Simulation summary

According to r²SCAN+rVV10, BaHfSe2S (P4/mmm) has a shear modulus of 41.6 GPa, a Young's modulus of 105 GPa, a Poisson ratio of 0.26, a density of 6.23 g/cm³, a hydrostatic bulk modulus of 73.9 GPa and a universal anisotropy index of 0.39. At the r²SCAN level, Sc₂IrGe₂ (P4/mbm) shows a mean Bader charge (Sc) of 1.54 e, a mean Bader charge (Ir) of -1.38 e and a mean Bader charge (Ge) of -0.85 e. According to r²SCAN+rVV10 shifted to the HSE06 gap, AuInZrTe3 (P21/m) has a refractive index at long wavelengths of 4.45, an electronic permittivity of 19.8, a refractive index at 589 nm of 4.10, a birefringence at long wavelengths of 0.689, a birefringence at 589 nm of 0.522 and an onset of direct absorption at 1 per μm of 0.43 eV. At the r²SCAN level, Ta5Ru6Ge (Immm) shows a nearest neighbours (Ru–Ge) of 2.62 Å and a nearest neighbours (Ta–Ru) of 2.66 Å. At the r²SCAN+U+rVV10 level, nickel perrhenate (C2/m) shows a computed least direct gap of 3.95 eV and a computed band gap with spin-orbit coupling of 3.76 eV. At the r²SCAN level, Pr₃Si₂S₈I (C2/c) shows a mean Bader charge (Pr) of 2.02 e, a mean Bader charge (Si) of 2.73 e, a mean Bader charge (S) of -1.36 e and a mean Bader charge (I) of -0.62 e. At the r²SCAN level, YAg₅ (C2/m) shows a colour CIELAB (L*) of 82, a colour CIELAB (a*) of 0.00, a colour CIELAB (b*) of 13 and a colour CIELAB (C*) of 13. According to r²SCAN, BaCa₅Zn₆ (Cmmm) has an elastic constant (C44) of 21.8 GPa, an elastic constant (C55) of 22.9 GPa and an elastic constant (C66) of 13.2 GPa. According to r²SCAN+U+rVV10, TlAg₂MoCl₆ (R3̄) has an energy above hull of 33 meV/atom, a density of 4.48 g/cm³ and a formation energy with spin-orbit coupling of -0.960 eV/atom. At the r²SCAN level, ZrZnIn₂ (P4/mmm) shows a shear modulus of 57.3 GPa, a Young's modulus of 143 GPa, a Poisson ratio of 0.25, a density of 8.02 g/cm³, a hydrostatic bulk modulus of 94.1 GPa and a universal anisotropy index of 0.00. At the r²SCAN level, HfAgGe (I4/mmm) shows an electrons per atom (filled shells, Hf 5d) of 3.1, a band centre from the Fermi level (filled shells, Hf 5d) of -2.43 eV, an electrons per atom (filled shells, Ag 4d) of 9.8, a band centre from the Fermi level (filled shells, Ag 4d) of -5.30 eV, an electrons per atom (filled shells, Ge 4s) of 1.4 and a band centre from the Fermi level (filled shells, Ge 4s) of -9.27 eV. At the r²SCAN level, TiPdZn (I4mm) shows a reflectance (450 nm) of 43 %, a reflectance (550 nm) of 48 %, a reflectance (633 nm) of 53 % and a reflectance (650 nm) of 54 %. At the r²SCAN level, K₂UTe₃O₁₂ (R3̄m) shows a largest spin moment within a sphere of 0.94 μB. At the r²SCAN+rVV10 level, BaBi₂S₄ (P6̄) shows a mean Bader charge (Ba) of 1.50 e, a mean Bader charge (Bi) of 1.35 e and a mean Bader charge (S) of -1.05 e. According to r²SCAN+rVV10, C₁₈H₁₆N₄O (C2/c) has a volume of 9.2 Å³/atom. According to r²SCAN+rVV10, Y₄SnSe₂ (Cmcm) has a plasma frequency of 2.27 eV, a rms Fermi velocity of 2.89 ×10⁵ m/s, a resistivity times mean free path of 29.9 ×10⁻¹⁶ Ω m², a lowest plasma frequency of 1.56 eV, a highest plasma frequency of 2.56 eV and a resistivity times mean free path along best axis of 24.2 ×10⁻¹⁶ Ω m². According to r²SCAN, SrCa₂Ir (Cmcm) has an electrons per atom (filled shells, Ir 5d) of 8.9 and a band centre from the Fermi level (filled shells, Ir 5d) of -1.80 eV. At the r²SCAN level, TiTaPd (P4/nmm) shows a mean interband ε2 from 800 to 2500 nm of 38. At the r²SCAN level, Sc3Mg3Zn2 (R3m) shows an absorption of a small sphere in water (400 to 700 nm) of 18 μm²/μm³ and an absorption of a small sphere in water (700 to 1350 nm) of 6.6 μm²/μm³. According to r²SCAN, YAlS₃ (Pnma) has a mean Bader basin volume (Y) of 14.2 Å³, a mean Bader basin volume (Al) of 4.7 Å³ and a mean Bader basin volume (S) of 25.8 Å³. At the r²SCAN level, LiCa2AtO6 (R-3) shows a field gradient Vzz (Li) of 0.036 ×10²¹ V/m², a field gradient's asymmetry (Li) of 0.00, a quadrupole coupling size (Li) of 0.034 MHz, a highest NQR line (Li) of 0.017 MHz, a field gradient Vzz (Ca) of 4.02 ×10²¹ V/m² and a field gradient's asymmetry (Ca) of 0.00. At the r²SCAN+rVV10 level, C₄H₈Br₄Si (P4̄2₁c) shows a volume of 14.6 Å³/atom. As measured, it has a volume of 15.38 Å³/atom (diffraction). According to r²SCAN, Ca₂MgIn (Fm3̄m) has a volume of 29.0 Å³/atom. According to r²SCAN, La2Ga5Al (Amm2) has a field gradient Vzz (Al) of -0.41 ×10²¹ V/m², a field gradient's asymmetry (Al) of 0.20, a quadrupole coupling size (Al) of 1.44 MHz and a highest NQR line (Al) of 0.429 MHz.